Relaxed structures from a DFT study of Au on Pb's site in PbZrO3 (Pbam)

They can include metastable forms and reference structures, such as a clean host or a free molecule. Learned potentials proposed many of the starting structures, and made any amorphous part.

A periodic cell (AuO96Pb31Zr32, charge +3), relaxed in r2SCAN:
160
Lattice="0 11.8259 -8.2202 0 -11.8259 -8.2202 -11.8314 0 -8.2202" pbc="T T T"
Zr -10.273 -1.412 -22.54
O -11.518 0.525 -21.899
O -10.431 3.599 -20.628
O -10.496 -1.889 -20.55
Au -11.161 1.707 -20.175
O -5.845 0.033 -18.849
O -11.791 -5.853 -18.642
O -8.829 -0.068 -18.578
Zr -10.422 -7.379 -18.519
Zr -10.281 -1.484 -18.532
Zr -7.463 1.452 -18.511
Zr -10.308 4.439 -18.511
O -11.617 2.675 -18.447
O -9.118 -3.13 -18.289
O -6.125 -2.813 -18.33
O -5.798 2.888 -18.187
O -8.696 3.059 -18.204
O -11.76 -8.907 -18.131
Pb -7.647 -7.478 -16.474
Pb -10.093 -4.431 -16.469
Pb -7.165 -1.501 -16.505
O -10.679 -1.143 -16.471
Pb -4.682 1.524 -16.468
O -10.188 4.722 -16.508
O -7.67 7.092 -16.45
Pb -10.645 -10.256 -16.419
O -10.101 -7.022 -16.434
O -7.686 -4.743 -16.428
O -4.764 -1.23 -16.424
O -7.077 1.031 -16.426
O -1.181 1.033 -16.393
Pb -7.569 4.317 -16.408
Pb -10.081 7.486 -16.385
O -10.674 10.679 -16.38
Pb -10.604 1.478 -16.344
O -2.918 2.937 -14.762
O -5.884 2.997 -14.846
O -8.769 -8.829 -14.747
O -11.712 2.874 -14.655
O -8.749 2.993 -14.666
O -9.11 -3.163 -14.61
O -3.179 -3.17 -14.646
O -9.126 8.733 -14.593
O -6.163 -2.722 -14.488
O -0.287 -2.664 -14.518
O -2.596 -0.327 -14.494
Zr -7.457 -10.357 -14.363
Zr -10.398 -7.451 -14.4
Zr -4.498 -7.383 -14.371
Zr -7.356 -4.419 -14.393
Zr -10.255 -1.462 -14.4
Zr -4.297 -1.487 -14.39
Zr -7.412 1.507 -14.407
Zr -1.56 1.461 -14.365
Zr -10.423 4.446 -14.396
Zr -4.466 4.431 -14.439
Zr -7.318 7.359 -14.38
O -8.681 -0.112 -14.279
O -8.663 11.644 -14.314
O -11.793 5.969 -14.25
O -5.849 5.954 -14.167
O -11.804 -5.922 -14.068
O -5.948 -5.911 -14.139
O -11.688 0.101 -14.095
O -8.832 5.856 -14.085
O -2.91 -5.949 -14.011
O -5.438 0.376 -13.989
O -8.876 -5.997 -13.907
O -2.901 5.788 -13.907
Pb -10.096 -4.404 -12.399
Pb -7.056 10.313 -12.374
Pb -4.744 -10.413 -12.305
O -7.199 -10.01 -12.334
O -4.326 -7.741 -12.328
Pb -1.789 -7.352 -12.332
Pb -7.455 -7.278 -12.347
Pb -4.118 -4.468 -12.312
O -1.634 -4.081 -12.334
O -7.612 -4.001 -12.334
O -4.454 -1.758 -12.34
O -10.395 -1.717 -12.327
Pb -7.106 -1.63 -12.328
Pb -1.24 -1.59 -12.33
Pb -10.658 1.41 -12.341
Pb -4.7 1.547 -12.328
O -2.465 1.454 -12.324
O -7.08 1.863 -12.342
O -4.492 3.699 -12.33
O -10.243 4.085 -12.341
Pb -7.676 4.513 -12.332
Pb -1.612 4.573 -12.3
Pb -10.051 7.402 -12.35
Pb -4.131 7.436 -12.33
O -7.598 7.702 -12.333
O -4.538 10.022 -12.329
O -0.009 0.132 -10.907
O -8.889 -5.982 -10.785
O -2.922 5.791 -10.768
O -2.929 -5.94 -10.672
O -5.482 0.341 -10.709
O -11.703 0.094 -10.576
O -0.038 5.794 -10.618
O -8.827 5.85 -10.608
O -5.96 -5.914 -10.528
O -5.869 5.934 -10.482
O -8.661 -0.133 -10.404
Zr -1.527 -10.387 -10.27
Zr -4.484 -7.389 -10.256
Zr -7.367 -4.418 -10.272
Zr -1.425 -4.445 -10.259
Zr -4.375 -1.532 -10.261
Zr -7.423 1.5 -10.271
Zr -7.327 7.367 -10.284
Zr -1.391 7.361 -10.282
Zr -4.373 10.341 -10.275
O -6.189 -2.729 -10.214
Zr -10.265 -1.445 -10.236
Zr -1.705 1.373 -10.221
Zr -4.491 4.431 -10.231
O -0.142 8.962 -10.195
O -3.215 -3.189 -10.064
O -0.291 -2.7 -10.112
O -2.729 -0.321 -10.089
O -3.167 8.64 -10.07
O -2.831 -8.801 -9.991
O -9.094 -3.138 -10.001
O -8.758 2.993 -10.026
O -2.875 2.987 -9.915
O -5.855 2.962 -9.837
Pb -1.62 -7.548 -8.228
O -4.212 -6.963 -8.218
O -1.752 -4.719 -8.196
Pb -4.175 -4.403 -8.194
Pb -1.279 -1.524 -8.186
O -4.807 -1.251 -8.226
O -7.069 1.03 -8.241
O -1.16 1.136 -8.242
Pb -4.732 1.506 -8.178
Pb -1.755 4.369 -8.15
O -4.137 4.841 -8.215
O -1.749 7.029 -8.246
Pb -4.182 7.448 -8.245
Pb -1.317 10.356 -8.21
Pb -7.235 -1.475 -8.119
O -0.074 -8.811 -6.628
O -5.81 2.892 -6.47
O -3.189 -3.184 -6.358
O -2.815 3.054 -6.412
O -6.164 -2.773 -6.279
Zr -1.406 -4.469 -6.155
O -0.181 -2.82 -6.246
Zr -4.367 -1.476 -6.173
Zr -1.415 7.401 -6.176
O -2.86 -0.09 -6.075
Zr -1.53 1.455 -6.144
O -5.806 0.064 -5.805
O -1.663 -4.071 -4.108
Pb -1.105 -1.607 -4.107
O -1.292 1.787 -4.096
O -2.885 -0.079 -2.155

A periodic cell (AuO48Pb15Zr16, charge -1), relaxed in r2SCAN with forces of up to 0.19 eV/Å left:
80
Lattice="-5.9157 0 8.2202 5.9157 0 8.2202 0 11.8259 0" pbc="T T T"
O -0.051 3.07 1.681
Zr -1.404 7.386 2.02
O -0.291 9.157 1.959
O 0.301 0.342 2.118
Zr 1.408 4.432 2.071
O 0.148 6.08 2.204
Au 0.595 0.7 4.109
O -1.85 1.959 4.109
O 1.64 4.182 4.108
Pb -1.806 4.513 4.096
Pb 1.769 7.328 4.108
O -1.612 7.738 4.108
O 1.367 9.851 4.109
Pb -1.291 10.07 4.11
O 3.083 5.835 5.827
O -2.849 5.86 5.817
O 0.154 6.081 6.011
O 0.3 0.339 6.098
Zr 4.356 1.447 6.145
Zr -1.559 1.535 6.126
Zr 1.408 4.427 6.146
Zr 1.579 10.338 6.143
O 3.17 11.61 6.084
O -2.783 11.71 6.08
Zr -1.398 7.381 6.198
Zr -4.361 10.394 6.183
O -3.194 8.68 6.292
O -0.295 9.157 6.257
O 2.718 8.671 6.39
O 2.999 2.98 6.461
O -0.056 3.07 6.536
O -2.907 3.012 6.556
Pb 1.157 1.537 8.137
O -1.236 1.145 8.234
O 4.679 1.146 8.204
Pb 4.166 4.315 8.177
O -4.182 4.871 8.228
O 1.735 4.865 8.206
O -1.738 7.171 8.218
O 4.184 7.163 8.216
Pb -4.177 7.411 8.205
Pb 1.741 7.411 8.238
Pb -1.25 10.393 8.248
Pb 4.665 10.387 8.191
O -4.709 10.557 8.231
O 1.203 10.557 8.204
Pb -4.755 1.539 8.304
Pb -1.744 4.313 8.263
O 3.016 3.02 9.89
O -2.915 2.982 9.971
O 0.032 2.978 10.015
O -3.195 8.674 10.052
O 2.738 8.695 10.119
O -0.237 9.1 10.146
Zr 1.417 4.459 10.25
Zr -1.56 1.444 10.294
Zr 4.359 1.535 10.309
Zr -1.408 7.394 10.283
Zr -4.34 10.334 10.294
Zr 1.561 10.391 10.255
O 0.116 6.041 10.429
O -2.749 11.613 10.355
O 3.127 11.72 10.356
O 0.141 0.13 10.564
O -2.838 5.841 10.605
O 3.064 5.864 10.609
Pb 1.182 1.477 12.327
O -1.339 1.801 12.328
O 1.674 4.107 12.327
Pb -1.83 4.458 12.326
O -1.627 7.777 12.328
O 1.393 10.063 12.328
Pb -1.124 10.29 12.327
Pb 1.793 7.42 12.358
O 0.142 0.13 14.092
O 0.13 6.054 14.22
Zr 1.419 4.453 14.406
Zr -1.412 7.393 14.374
O -0.24 9.098 14.507
O 0.031 2.979 14.636

A periodic cell (AuO48Pb15Zr16, charge -3), relaxed in r2SCAN:
80
Lattice="-5.9157 0 8.2202 5.9157 0 8.2202 0 11.8259 0" pbc="T T T"
O -0.015 2.945 1.545
O -0.013 8.83 1.88
Zr -1.452 1.497 2.137
Zr 1.402 4.326 2.105
Zr -1.395 7.383 2.056
O -0.071 5.801 2.237
O -0.228 11.606 2.211
O -1.947 1.494 4.118
O 1.879 4.739 4.121
Pb 1.751 7.127 4.128
O -1.624 7.652 4.128
O 1.253 10.128 4.128
Pb -1.142 10.405 4.12
Au 1.053 1.959 4.19
Pb -1.846 4.577 4.159
O -2.989 5.893 5.807
O -0.106 5.761 6.007
Zr 4.348 1.436 6.144
Zr -1.415 1.512 6.106
Zr 1.428 4.31 6.132
O -0.248 11.578 6.061
O 2.981 11.794 6.118
O 2.739 6.106 6.174
Zr -1.385 7.378 6.196
Zr -4.349 10.363 6.232
Zr 1.57 10.352 6.15
O -3.025 0.09 6.309
O -3.018 8.807 6.298
O -2.778 3.072 6.434
O 3.166 3.132 6.434
O 0.004 8.807 6.372
O 2.893 8.838 6.413
O -0.003 2.964 6.79
Pb 1.786 7.316 7.967
Pb -1.242 10.494 8.024
Pb -4.678 1.498 8.11
O 4.729 1.099 8.184
Pb -1.639 4.341 8.177
O -4.242 4.673 8.247
O 1.673 4.726 8.233
O -1.679 7.12 8.224
O 4.232 7.121 8.248
O -4.761 10.62 8.245
O 1.148 10.598 8.225
O -1.236 1.113 8.282
Pb 4.228 4.35 8.273
Pb 1.257 1.531 8.392
Pb 4.66 10.491 8.445
Pb -4.124 7.303 8.507
O 3.082 3.028 9.97
O 2.913 0.053 10.13
O 0.173 2.807 10.075
O -3.032 8.834 10.053
O -2.704 3.187 10.171
O 2.895 8.808 10.175
Zr 1.554 10.351 10.245
Zr -1.555 1.409 10.324
Zr 1.427 4.449 10.271
O -3.159 6.105 10.301
Zr -1.4 7.403 10.288
O -0.078 8.926 10.34
Zr -4.353 10.354 10.326
O -2.969 11.819 10.367
O -0.137 5.77 10.456
O -0.013 11.818 10.643
O 2.939 5.884 10.664
Pb -1.638 4.323 12.193
O -1.325 1.87 12.35
O 1.608 4.027 12.346
O -1.745 7.46 12.346
O 1.481 10.175 12.347
Pb 1.319 1.452 12.386
Pb 1.873 7.597 12.366
Pb -1.038 10.283 12.383
O -0.017 11.802 14.037
O -0.1 5.798 14.267
O -0.084 8.928 14.339
Zr 1.41 4.441 14.421
Zr -1.399 7.38 14.401
O 0.206 2.767 14.607

A periodic cell (AuO48Pb15Zr16, charge +1), relaxed in r2SCAN with forces of up to 0.14 eV/Å left:
80
Lattice="-5.9157 0 8.2202 5.9157 0 8.2202 0 11.8259 0" pbc="T T T"
O 0.047 2.941 1.698
O -0.294 9.127 1.853
Zr -1.516 1.503 2.127
Zr 1.429 4.383 2.089
Zr -1.414 7.339 2.071
Zr 1.481 10.205 2.09
O 0.124 6.013 2.247
O 0.19 0.198 2.64
Au 1.536 0.497 4.136
O -1.683 1.874 4.133
O 1.675 4.172 4.133
Pb -1.782 4.42 4.131
Pb 1.731 7.187 4.133
O -1.599 7.765 4.134
O 1.174 9.708 4.133
Pb -1.28 10.227 4.124
O 0.191 0.198 5.631
O 2.847 0.091 5.698
O -2.862 5.843 5.841
O 3.034 5.881 5.875
O 0.124 6.011 6.021
Zr -1.518 1.502 6.137
O -2.826 11.718 6.106
Zr 4.416 1.49 6.164
Zr 1.428 4.384 6.177
Zr -1.415 7.339 6.195
Zr 1.479 10.202 6.177
Zr -4.35 10.351 6.224
O -3.178 8.669 6.364
O 2.818 8.767 6.406
O -0.287 9.118 6.421
O -2.842 3.01 6.525
O 3.114 3.056 6.457
O 0.045 2.943 6.565
O 4.704 1.049 8.221
Pb -4.726 1.538 8.247
Pb 1.185 1.536 8.234
Pb -1.722 4.335 8.249
Pb 4.194 4.338 8.232
O -4.141 4.814 8.245
O 1.776 4.814 8.241
O -1.745 7.114 8.236
Pb -4.154 7.322 8.214
Pb 4.653 10.271 8.179
O 1.202 10.667 8.187
O -1.211 1.053 8.267
O 4.173 7.118 8.252
Pb 1.761 7.322 8.275
Pb -1.26 10.27 8.306
O -4.717 10.664 8.3
O 0.125 2.868 10.015
O 3.077 3.015 9.964
O -2.804 3.054 10.027
O 2.736 8.67 10.128
O -3.099 8.767 10.079
O -0.18 9.034 10.104
Zr -1.501 1.489 10.323
Zr 1.448 4.426 10.295
Zr -1.389 7.349 10.311
Zr 1.565 10.354 10.262
O 0.112 5.973 10.41
O 3.095 11.714 10.382
O 0.043 0.022 10.622
O 3.052 5.848 10.647
O -2.884 5.882 10.612
O -3.07 0.091 10.79
Pb 1.806 7.453 12.349
Pb 1.22 1.419 12.354
O -1.218 1.885 12.354
O 1.681 4.046 12.353
Pb -1.805 4.448 12.354
O -1.535 7.707 12.353
O 1.381 10.028 12.354
Pb -1.087 10.236 12.356
O 0.04 0.02 14.085
O 0.11 5.971 14.296
Zr 1.448 4.428 14.41
Zr -1.389 7.35 14.396
O -0.181 9.035 14.599
O 0.126 2.867 14.694

A periodic cell (AuO96Pb31Zr32, charge +1), relaxed in r2SCAN:
160
Lattice="0 11.8259 -8.2202 0 -11.8259 -8.2202 -11.8314 0 -8.2202" pbc="T T T"
O -9.024 0.123 -22.116
O -11.668 0.192 -22.038
Au -10.32 0.504 -20.55
O -10.194 4.141 -20.551
O -10.634 -2.09 -20.55
O -11.667 0.194 -19.062
O -9.023 0.122 -18.985
O -5.973 -0.007 -18.862
O -11.803 -5.86 -18.647
O -11.784 5.97 -18.622
Zr -10.421 -7.387 -18.482
Zr -10.376 -1.615 -18.47
Zr -7.45 1.522 -18.526
Zr -10.431 4.404 -18.536
O -6.118 -2.823 -18.252
O -11.681 -8.99 -18.22
O -9.052 -3.067 -18.247
O -5.756 2.835 -18.243
O -8.71 3.116 -18.246
O -11.785 2.941 -18.116
O -10.662 -1.12 -16.479
O -7.177 1.14 -16.476
Pb -10.653 1.534 -16.468
Pb -10.077 7.33 -16.544
Pb -10.652 -10.292 -16.415
Pb -7.677 -7.436 -16.448
O -10.053 -7.031 -16.436
O -7.687 -4.762 -16.435
Pb -7.123 -1.56 -16.411
O -4.741 -1.158 -16.445
O -1.158 1.05 -16.425
Pb -4.717 1.528 -16.427
Pb -7.677 4.39 -16.435
O -10.054 4.795 -16.445
O -7.688 7.064 -16.445
O -10.663 10.705 -16.401
Pb -10.077 -4.495 -16.336
O -11.782 -8.887 -14.765
O -11.678 2.834 -14.66
O -2.831 3.049 -14.725
O -8.707 -8.708 -14.634
O -9.066 -3.089 -14.623
O -3.193 -3.125 -14.598
O -6.125 -2.788 -14.621
O -0.299 -2.71 -14.6
O -5.76 2.836 -14.648
O -8.705 3.092 -14.612
O -9.05 8.76 -14.633
Zr -7.449 -10.304 -14.355
Zr -4.49 -7.377 -14.39
Zr -7.333 -4.442 -14.374
Zr -10.303 -1.472 -14.39
Zr -4.364 -1.445 -14.388
Zr -7.468 1.461 -14.395
Zr -10.42 4.439 -14.399
Zr -4.502 4.445 -14.396
Zr -7.341 7.359 -14.373
Zr -10.375 10.211 -14.41
Zr -10.431 -7.422 -14.345
O -11.784 -5.857 -14.26
O -2.836 -0.085 -14.301
Zr -1.522 1.526 -14.318
O -5.889 -5.889 -14.201
O -8.867 -0.02 -14.235
O -5.894 5.929 -14.232
O -11.802 5.966 -14.233
O -8.879 -5.884 -14.04
O -2.937 -5.924 -13.989
O -11.828 0.009 -14.009
O -5.888 0.033 -14.049
O -8.864 5.898 -14.041
O -2.935 5.885 -14.019
Pb -4.756 -10.364 -12.331
O -7.155 -9.893 -12.33
O -4.267 -7.781 -12.33
Pb -1.81 -7.415 -12.33
Pb -7.729 -7.331 -12.331
Pb -10.049 -4.456 -12.33
Pb -4.151 -4.433 -12.33
O -7.534 -4.062 -12.33
O -1.624 -4.039 -12.33
O -10.499 -1.819 -12.33
O -4.573 -1.801 -12.33
Pb -1.271 -1.6 -12.333
Pb -7.069 -1.463 -12.33
Pb -10.691 1.441 -12.331
Pb -4.757 1.501 -12.33
O -7.255 1.822 -12.33
O -1.686 1.915 -12.33
O -10.22 4.101 -12.33
O -4.27 4.062 -12.33
Pb -7.738 4.405 -12.331
Pb -1.806 4.485 -12.331
Pb -10.095 7.255 -12.33
Pb -4.117 7.385 -12.329
O -7.542 7.734 -12.33
O -4.619 9.993 -12.33
Pb -7.079 10.307 -12.329
O -2.936 -5.925 -10.672
O -11.827 0.01 -10.651
O -8.878 -5.885 -10.62
O -5.888 0.033 -10.611
O -8.864 5.897 -10.62
O -2.934 5.884 -10.641
O -5.889 -5.888 -10.459
O -2.84 -0.083 -10.36
O -8.868 -0.02 -10.425
O -5.894 5.93 -10.428
Zr -1.543 -10.37 -10.26
Zr -4.491 -7.377 -10.271
Zr -1.46 -4.466 -10.262
Zr -7.334 -4.442 -10.287
Zr -10.304 -1.473 -10.27
Zr -4.364 -1.445 -10.272
Zr -7.469 1.461 -10.265
Zr -1.523 1.525 -10.343
Zr -4.503 4.445 -10.264
Zr -7.341 7.359 -10.287
Zr -1.417 7.382 -10.277
Zr -4.407 10.355 -10.28
O -3.195 -3.126 -10.062
O -0.299 -2.712 -10.056
O -3.169 8.726 -10.056
O -0.205 9.03 -10.056
O -2.791 -8.756 -10
O -9.068 -3.091 -10.038
O -6.127 -2.787 -10.039
O -5.762 2.836 -10.013
O -8.708 3.09 -10.048
O -2.833 3.047 -9.935
Pb -1.325 10.337 -8.297
Pb -1.731 -7.461 -8.195
O -4.171 -7.016 -8.229
O -1.788 -4.735 -8.219
Pb -4.202 -4.383 -8.204
Pb -7.122 -1.56 -8.248
O -4.742 -1.158 -8.216
O -7.177 1.141 -8.184
O -1.158 1.05 -8.236
Pb -4.717 1.527 -8.235
Pb -1.731 4.364 -8.248
O -4.172 4.809 -8.211
O -1.788 7.092 -8.221
Pb -4.202 7.442 -8.236
Pb -1.324 -1.489 -8.142
O -3.165 -3.098 -6.386
O -6.115 -2.825 -6.409
O -0.202 -2.797 -6.385
O -5.753 2.833 -6.416
O -2.788 3.072 -6.44
Zr -1.417 -4.444 -6.163
Zr -4.406 -1.471 -6.16
Zr -1.543 1.456 -6.181
Zr -1.46 7.359 -6.179
O -2.967 -0.013 -6.043
O -5.974 -0.008 -5.798
O -1.635 -4.091 -4.11
Pb -1.147 -1.487 -4.11
O -1.348 1.818 -4.11
O -2.966 -0.014 -2.175

A periodic cell (AuO48Pb15Zr16, charge -2, atomic moments summing to 0.7 μB), relaxed in r2SCAN with forces of up to 0.14 eV/Å left:
80
Lattice="-5.9157 0 8.2202 5.9157 0 8.2202 0 11.8259 0" pbc="T T T"
O 0.07 2.912 1.682
O -0.13 8.931 1.86
Zr -1.467 1.476 2.112
Zr 1.407 4.413 2.078
Zr -1.413 7.397 2.064
O 0.003 5.908 2.208
O -0.083 11.724 2.266
O -1.585 1.776 4.12
O 1.635 4.148 4.119
Pb -1.829 4.482 4.09
O -1.647 7.742 4.118
O 1.327 9.968 4.121
Au 1.711 1.379 4.178
Pb 1.77 7.389 4.164
Pb -1.117 10.397 4.191
O -2.9 5.844 5.787
O 3.016 5.869 5.795
O -0.019 11.785 5.923
O 0.066 5.969 6.03
Zr -1.466 1.49 6.138
Zr 4.332 1.458 6.128
O -2.871 11.756 6.119
Zr 1.416 4.405 6.161
Zr -1.411 7.385 6.18
Zr -4.372 10.387 6.193
Zr 1.547 10.4 6.16
O 3.194 11.583 6.208
O 2.674 8.646 6.346
O -3.206 8.671 6.344
O -0.208 9.012 6.323
O -2.865 3.013 6.502
O 3.093 3.054 6.504
O 0.044 2.949 6.559
Pb -4.739 1.565 8.14
O 4.721 1.129 8.184
Pb -1.761 4.336 8.209
O -4.175 4.826 8.227
O 1.749 4.841 8.227
O -1.779 7.116 8.224
O 4.121 7.105 8.226
Pb 1.726 7.448 8.211
Pb -1.243 10.433 8.21
O -4.721 10.581 8.224
O 1.185 10.582 8.22
O -1.189 1.12 8.268
Pb 1.181 1.546 8.338
Pb 4.167 4.331 8.255
Pb -4.199 7.47 8.279
Pb 4.679 10.464 8.313
O 0.121 2.888 9.998
O 3.076 3.041 9.969
O -2.812 3.063 9.964
O -3.189 8.692 10.071
O 2.752 8.71 10.09
O -0.225 9.055 10.144
Zr -1.59 1.452 10.327
Zr 1.407 4.474 10.274
Zr -1.443 7.411 10.275
Zr -4.389 10.389 10.31
Zr 1.538 10.377 10.273
O -2.787 11.636 10.255
O 2.979 11.815 10.3
O 0.006 5.954 10.45
O 0.089 0.09 10.59
O -2.923 5.882 10.641
O 2.988 5.862 10.668
Pb 1.196 1.443 12.324
O -1.189 1.846 12.338
O 1.623 4.059 12.337
Pb -1.815 4.544 12.319
O -1.659 7.766 12.34
O 1.359 10.04 12.337
Pb 1.828 7.451 12.371
Pb -1.116 10.26 12.379
O 0.112 0.098 14.068
O 0.039 5.983 14.222
Zr 1.411 4.464 14.399
Zr -1.437 7.399 14.412
O -0.256 9.076 14.504
O 0.101 2.903 14.681

A periodic cell (AuO48Pb15Zr16, charge +3), relaxed in HSE06 with forces of up to 0.17 eV/Å left:
80
Lattice="-5.9157 0 8.2202 5.9157 0 8.2202 0 11.8259 0" pbc="T T T"
O 0.019 2.976 1.788
O -0.229 9.054 1.793
Zr -1.523 1.52 2.136
Zr 1.426 4.338 2.117
Zr -1.435 7.377 2.096
O 0.211 6.141 2.582
O 0.17 0.054 2.689
Au 1.531 0.318 4.135
O -1.671 1.819 4.133
O 1.717 4.143 4.133
Pb -1.835 4.458 4.132
Pb 1.604 7.004 4.135
O -1.727 7.76 4.134
O 1.439 9.133 4.131
Pb -1.531 10.455 4.124
O 0.171 0.054 5.581
O 2.832 0.067 5.678
O 0.21 6.138 5.683
O 2.889 6.126 5.665
O -2.828 5.791 5.937
O -2.773 11.669 6.033
Zr -1.525 1.517 6.128
Zr 1.425 4.339 6.149
Zr 4.385 1.483 6.16
Zr -1.439 7.376 6.169
Zr 1.485 10.134 6.228
Zr -4.366 10.378 6.239
O 3.158 3.163 6.357
O -3.147 8.691 6.383
O -2.897 2.951 6.508
O 0.018 2.977 6.477
O -0.219 9.043 6.483
O 2.945 8.861 6.581
Pb -4.792 1.531 8.14
O 4.663 1.137 8.222
Pb -1.775 4.316 8.184
O 1.747 4.78 8.184
O -1.703 7.049 8.227
Pb -4.084 7.348 8.199
Pb 4.64 10.255 8.188
O 1.294 10.665 8.177
O -1.252 1.141 8.267
Pb 1.118 1.53 8.339
Pb 4.144 4.314 8.296
O -4.168 4.778 8.303
O 4.214 7.052 8.263
Pb 1.828 7.348 8.289
Pb -1.284 10.241 8.296
O -4.631 10.661 8.31
O -2.969 8.864 9.902
O 3.022 2.956 9.98
O 0.116 2.87 10.062
O -2.757 3.164 10.132
O 2.758 8.683 10.121
O -0.141 9.044 10.08
Zr 1.545 10.382 10.245
Zr -1.533 1.482 10.324
Zr 1.413 4.454 10.287
Zr -1.363 7.401 10.321
Zr -4.431 10.135 10.262
O 0.047 5.944 10.385
O 0.077 0.075 10.531
O 3.148 11.664 10.456
O 3.083 5.798 10.557
O -3.087 0.068 10.807
O -3.028 6.127 10.822
Pb 1.781 7.541 12.334
Pb 1.188 1.517 12.353
O -1.23 1.855 12.353
O 1.643 4.106 12.354
Pb -1.792 4.365 12.351
O -1.374 7.826 12.353
O 1.413 10.034 12.354
Pb -1.09 10.203 12.361
O 0.075 0.074 14.178
O 0.041 5.94 14.325
Zr 1.412 4.457 14.418
Zr -1.363 7.401 14.387
O 0.114 2.872 14.648
O -0.144 9.049 14.619

A periodic cell (AuO48Pb15Zr16, charge +2, net moment 1 μB), relaxed in HSE06 with forces of up to 0.12 eV/Å left:
80
Lattice="-5.9157 0 8.2202 5.9157 0 8.2202 0 11.8259 0" pbc="T T T"
O 0.055 2.905 1.671
O -0.13 8.905 1.786
Zr -1.405 1.465 2.041
Zr 1.432 4.372 2.02
Zr -1.386 7.339 2.078
O 0.039 5.877 2.229
O -0.131 11.707 2.248
Pb 1.806 7.425 3.926
Pb -1.136 10.37 4.011
O -1.752 1.702 4.077
O 1.757 3.812 4.109
O -1.589 7.705 4.107
O 1.278 10.057 4.094
Pb -1.799 4.428 4.185
Au 2.034 1.966 4.872
O 2.851 5.952 5.722
O -3.005 5.958 5.791
O -0.298 11.529 5.949
O 2.565 0.372 5.992
O 0.471 2.568 6.019
O -0.098 5.771 6
O -3.129 0.17 6.148
Zr -1.448 1.416 6.115
Zr 1.477 10.358 6.118
Zr 1.458 4.571 6.219
Zr -1.404 7.388 6.168
Zr -4.381 10.349 6.164
O -2.641 3.147 6.401
O -3.023 8.841 6.386
O -0.013 8.846 6.477
O 2.88 8.872 6.468
O 3.389 3.324 6.618
Pb -1.182 10.382 8.108
O 4.511 1.104 8.195
O -1.137 1.299 8.195
Pb -1.778 4.35 8.219
O 1.641 4.728 8.237
O -4.158 4.781 8.206
O 4.148 6.871 8.208
O -1.767 7.066 8.224
Pb -4.144 7.49 8.206
Pb 1.758 7.593 8.231
O -4.725 10.625 8.202
O 1.218 10.755 8.212
Pb -4.347 1.445 8.307
Pb 1.419 1.379 8.343
Pb 4.763 10.297 8.268
Pb 4.068 4.428 8.4
O -2.884 2.978 9.817
O 3.122 3.132 9.972
O 2.846 8.808 9.999
O -0.102 8.947 10.008
O -2.988 0.011 10.11
O -3.154 8.703 10.116
Zr -1.508 1.472 10.261
O 0.127 2.821 10.307
Zr 1.367 4.447 10.321
Zr -1.393 7.412 10.25
Zr -4.365 10.392 10.263
Zr 1.525 10.366 10.279
O 2.77 0.179 10.351
O -0.026 5.903 10.538
O 2.929 5.921 10.641
O -0.112 11.782 10.633
O -2.961 5.837 10.679
Pb 1.663 1.485 12.271
Pb -1.668 4.653 12.341
Pb 1.836 7.357 12.314
O -1.63 7.666 12.327
O 1.313 10.09 12.327
Pb -1.115 10.425 12.286
O -2.011 1.705 12.368
O 1.735 4.039 12.35
O -0.195 11.698 14.065
O -0.073 5.825 14.164
Zr 1.427 4.459 14.393
Zr -1.415 7.412 14.359
Zr -1.309 1.513 14.482
O 0.293 2.737 14.526
O -0.074 8.871 14.636

A periodic cell (AuO48Pb15Zr16, charge +1), relaxed in HSE06 with forces of up to 0.19 eV/Å left:
80
Lattice="-5.9157 0 8.2202 5.9157 0 8.2202 0 11.8259 0" pbc="T T T"
O -0.037 8.861 1.73
Zr -1.353 7.376 2.032
O 0.281 2.741 2.107
O -0.019 5.821 2.175
O -0.194 11.584 2.158
O -1.28 1.477 4.107
Au 0.373 2.615 4.106
O 1.738 4.037 4.106
Pb -1.897 4.678 4.102
Pb 1.886 7.478 4.101
O -1.583 7.648 4.106
O 1.285 10.097 4.106
Pb -1.063 10.471 4.104
O -2.984 5.941 5.797
O 2.925 5.951 5.759
O -0.018 5.824 6.038
O 2.952 0.057 6.099
Zr 4.361 1.495 6.136
O 0.283 2.742 6.106
Zr 1.584 10.428 6.146
O -0.194 11.583 6.053
O -3.079 0.126 6.166
Zr -1.534 1.403 6.244
Zr 1.541 4.531 6.226
Zr -1.355 7.378 6.181
Zr -4.378 10.35 6.151
O -2.71 3.089 6.37
O 3.261 3.193 6.398
O -3.03 8.811 6.388
O 2.829 8.781 6.371
O -0.036 8.859 6.487
Pb -4.626 1.422 8.064
Pb -1.115 10.286 8.092
O -1.119 1.322 8.236
O 4.792 1.33 8.196
Pb -1.712 4.359 8.155
O -4.136 4.708 8.203
O 1.787 4.699 8.228
O 4.166 7.048 8.204
O -1.75 7.053 8.229
Pb -4.102 7.581 8.236
Pb 1.809 7.583 8.203
O -4.671 10.678 8.204
O 1.244 10.68 8.229
Pb 4.207 4.366 8.281
Pb 4.802 10.288 8.348
Pb 1.286 1.415 8.37
O -2.674 3.176 10.008
O 2.885 8.809 10.044
O -0.059 8.919 10.018
O 0.282 2.76 10.135
O 3.207 3.092 10.072
O -3.089 8.781 10.067
Zr 4.381 1.407 10.19
Zr -4.368 4.53 10.209
O -2.958 0.053 10.337
O 2.839 0.124 10.266
Zr -1.556 1.5 10.298
Zr 1.418 4.448 10.277
Zr -1.371 7.402 10.269
Zr -4.33 10.43 10.286
Zr 1.538 10.352 10.283
O -0.058 5.834 10.43
O 2.933 5.941 10.636
O -0.04 11.786 10.61
O -2.991 5.954 10.667
Pb 1.151 1.562 12.33
O -1.287 1.832 12.326
O 1.624 4.12 12.326
Pb 1.875 7.449 12.325
O -1.604 7.717 12.327
O 1.358 10.05 12.326
Pb -1.113 10.454 12.322
Pb -1.657 4.479 12.361
O -0.043 11.785 14.041
O -0.073 5.821 14.214
Zr 1.421 4.451 14.377
Zr -1.374 7.409 14.386
O 0.287 2.758 14.512
O -0.057 8.916 14.634
